Ta$_{2}$PtCu (No. 123) | r2SCAN+SOC | theoretical electronic band gap: 0.00 eV
Si-XII, under uniaxial strain of +0.5% in the [0001] direction | SCC-DFTB (tight binding) | theoretical electronic band gap: 0.63 eV; vs expt.: unstrained Si (Fd-3m): band gap = 1.11 eV (300 K)
YGa$_{2}$N$_{3}$ (No. 164) | DFT (r2SCAN) | theoretical electronic band gap: 1.58 eV
FeCoPt (No. 156), keeping the FeCoNi lattice | DFT-PBE | theoretical electronic band gap: 0.00 eV
orthorhombic BaPbO$_{3}$ | HSE06@PBE | theoretical electronic band gap: 0.48 eV
Bi$_{2}$Sc$_{2}$Se$_{3}$Te$_{3}$ (No. 8), at a pressure of 3 GPa | hybrid DFT (HSE06) | theoretical electronic band gap: 0.44 eV
PbSi$_{3}$ (No. 164), keeping the SnSi$_{3}$ lattice | DFT (r2SCAN) | theoretical electronic band gap: 0.00 eV
SnTiO3 (Amm2), on the lattice of GeTiO3 | DFT-PBE | theoretical electronic band gap: 1.49 eV; vs expt.: unstrained SnTiO3 (R-3): band gap = 1.82 eV (powder, diffuse reflectance)
α-Si$_{3}$N$_{4}$ (No. 159), (0001) in-plane biaxial strain of -2.25% | hybrid DFT (HSE06) | theoretical electronic band gap: 6.52 eV; vs expt.: unstrained Si3N4 (P31c): optical gap = 5.6 eV (powder, diffuse reflectance edge)
MnZr$_{2}$Al (No. 225) | DFT (LDA) | theoretical electronic band gap: 0.00 eV
h-ScN (P63/mmc), started as P63/mmc | PBE0 | theoretical electronic band gap: 2.18 eV; vs expt.: ScN (rock salt, Fm-3m): band gap = 1.2 eV (ARPES)
MoSnS4, sheet, on the lattice of VSnS4 | DFT (r2SCAN) | theoretical electronic band gap: 0.00 eV
SnGe$_{3}$Te$_{4}$ (No. 8), (001) plane strained biaxially by -1.5%, remaining dimensions unchanged | DFT-PBEsol (remark: doubtful: the gap is so narrow that the bands may be crossed or inverted) | theoretical electronic band gap: 0.06 eV
Li3AsO4 (Pmn21) | HSE06@PBE | theoretical electronic band gap: 6.15 eV
GeSi$_{5}$N$_{8}$ (No. 6), (001) in-plane biaxial strain of +0.8% | GFN1-xTB (tight binding) | theoretical electronic band gap: 3.84 eV
ZnSe (P4/nmm) | LDA (VWN) | theoretical electronic band gap: 1.48 eV; vs expt.: ZnSe (F-43m): band gap = 2.8 eV (0 K)
Nb$_{2}$S$_{3}$Se (No. 156), (0001) in-plane biaxial strain of +1% | PBE+D3(BJ) | theoretical electronic band gap: 0.00 eV
CdSnO$_{2}$ (No. 129) | HSE06@PBE | theoretical electronic band gap: 1.50 eV
PbHfO$_{2}$S (No. 123), at a pressure of 6 GPa | DFT (r2SCAN) | theoretical electronic band gap: 1.73 eV
CaSi$_{2}$ (No. 213) | HSE06+D3(BJ) | theoretical electronic band gap: 0.00 eV; vs expt.: CaSi2 (Cc type, tetragonal): band gap = 0 eV (a metal, no gap)
cubic WO$_{3}$, (110) plane strained biaxially by +1.6%, remaining dimensions unchanged | HSEsol | theoretical electronic band gap: 1.56 eV; vs expt.: unstrained WO3 (P21/c): band gap = 2.7 eV
YScGaN$_{3}$ (No. 44), (001) in-plane biaxial strain of +1.5% | DFT-PBEsol | theoretical electronic band gap: 0.89 eV
Ba$_{2}$TiSnO$_{6}$ (No. 123), under uniaxial strain of +4.5% in the [110] direction | RPBE | theoretical electronic band gap: 1.77 eV
CuAl$_{2}$ (No. 139), (001) plane strained biaxially by +2.4%, remaining dimensions unchanged | rev-vdW-DF2 | theoretical electronic band gap: 0.00 eV; vs expt.: unstrained CuAl2 (CuAl2 type, I4/mcm): band gap = 0 eV (a metal, no gap)